DFT results

Bi4As2Se3 (space group P-3m1)
functional: rev-vdW-DF2
theoretical direct gap E_g^dir: 0.09 eV

K3Mg3Mn2Zn7P9 (space group Cm)
functional: hybrid DFT (HSE06)
theoretical direct gap E_g^dir: 1.55 eV

α-As2Te3 (space group C2/m)
functional: hybrid DFT (HSE06)
theoretical direct gap E_g^dir: 0.91 eV
theoretical electronic band gap E_g with SOC included: 0.65 eV
calculated density: 5.85 g cm⁻³
ΔE vs. competing phases: 6 meV per atom
lab value: band gap = 1.0 eV (298 K), density = 6.25 g/cm³ (monoclinic)

silver rhenium chloride (Ag₂ReCl₆) (space group P3̄1m, no. 162)
functional: hybrid DFT (HSE06)
theoretical direct gap E_g^dir: 2.60 eV

zinc iron oxide (Zn₂Fe₇O₁₂) (space group Cm, no. 8)
functional: r2SCAN+U
theoretical direct gap E_g^dir: 0.81 eV

kyanite (Al₂SiO₅)
functional: hybrid DFT (HSE06)
theoretical direct gap E_g^dir: 7.83 eV
calculated density: 3.67 g cm⁻³
ΔE vs. competing phases: 12 meV per atom
lab value: band gap = 9.4 eV (kyanite, 300 K, normal-incidence specular reflectance), density = 3.67 g/cm³ (kyanite, 293 K)

CaScCCl (space group P6₃mc, no. 186)
functional: hybrid DFT (HSE06)
theoretical direct gap E_g^dir: 2.32 eV

zinc vanadium oxide (Zn₂V₂O₇) (space group P1̄, no. 2)
functional: hybrid DFT (HSE06)
theoretical direct gap E_g^dir: 3.76 eV

barium cadmium oxide (BaCdO₂) (space group I4̄2d, no. 122)
functional: hybrid DFT (HSE06)
theoretical direct gap E_g^dir: 2.91 eV

strontium manganese oxide (SrMn₃O₄) (space group C2/m, no. 12)
functional: r2SCAN+U
theoretical direct gap E_g^dir: 2.05 eV

potassium thallium phosphide (K₃TlP₂) (space group Ibam, no. 72)
functional: DFT (r2SCAN)
theoretical direct gap E_g^dir: 0.93 eV

lithium magnesium hafnium oxide (Li₂MgHfO₄) (space group I4̄m2, no. 119)
functional: hybrid DFT (HSE06)
theoretical direct gap E_g^dir: 5.45 eV
theoretical electronic band gap E_g with SOC included: 5.25 eV

gamma-GaSe (space group R3m)
functional: hybrid DFT (HSE06)
theoretical direct gap E_g^dir: 1.84 eV
theoretical electronic band gap E_g with SOC included: 1.82 eV
lab value: band gap = 2.01 eV (295 K, photoluminescence peak), band gap = 2.1 eV (Photoluminescence)

calcium technetium oxide (Ca₆TcO₈) (space group Fm3̄m, no. 225)
functional: hybrid DFT (HSE06)
theoretical direct gap E_g^dir: 3.63 eV

Mg₁₉SbC₂ON₇S₂ (space group P6₃/mmc, no. 194)
functional: hybrid DFT (HSE06)
theoretical direct gap E_g^dir: 1.53 eV

calcium manganese oxide (CaMnO₂) (space group I4̄2d, no. 122)
functional: hybrid DFT (HSE06)
theoretical direct gap E_g^dir: 3.20 eV

barium vanadium oxide (BaV₁₃O₁₈) (space group R3̄, no. 148)
functional: hybrid DFT (HSE06)
theoretical direct gap E_g^dir: 1.72 eV
calculated density: 5.31 g cm⁻³
ΔE vs. competing phases: 3 meV per atom

Ag₂HfGeO₅ (space group C2/m, no. 12)
functional: DFT (r2SCAN)
theoretical direct gap E_g^dir: 1.19 eV

GaTe₃Cl₄ (space group P1, no. 1)
functional: hybrid DFT (HSE06)
theoretical direct gap E_g^dir: 1.71 eV
theoretical electronic band gap E_g with SOC included: 1.69 eV

cochromite (CoCr₂O₄)
functional: hybrid DFT (HSE06)
theoretical direct gap E_g^dir: 3.86 eV
lab value: band gap = 2.5 eV (single crystal, 10 K, optical conductivity onset from reflectivity)

K₂I₃Cl (space group R3̄m, no. 166)
functional: hybrid DFT (HSE06)
theoretical direct gap E_g^dir: 2.31 eV
theoretical electronic band gap E_g with SOC included: 1.99 eV

vanadium tungsten oxide (V₂W₂O₉) (space group R3̄c, no. 167)
functional: hybrid DFT (HSE06)
theoretical direct gap E_g^dir: 1.90 eV
calculated density: 7.30 g cm⁻³
ΔE vs. competing phases: 69 meV per atom

VO₂(M1)
functional: r2SCAN+U
theoretical direct gap E_g^dir: 1.09 eV

cesium rubidium telluride (Cs₅Rb₁₉Te₁₂) (space group P6̄2m, no. 189)
functional: DFT-PBEsol
theoretical direct gap E_g^dir: 1.57 eV
theoretical electronic band gap E_g with SOC included: 1.42 eV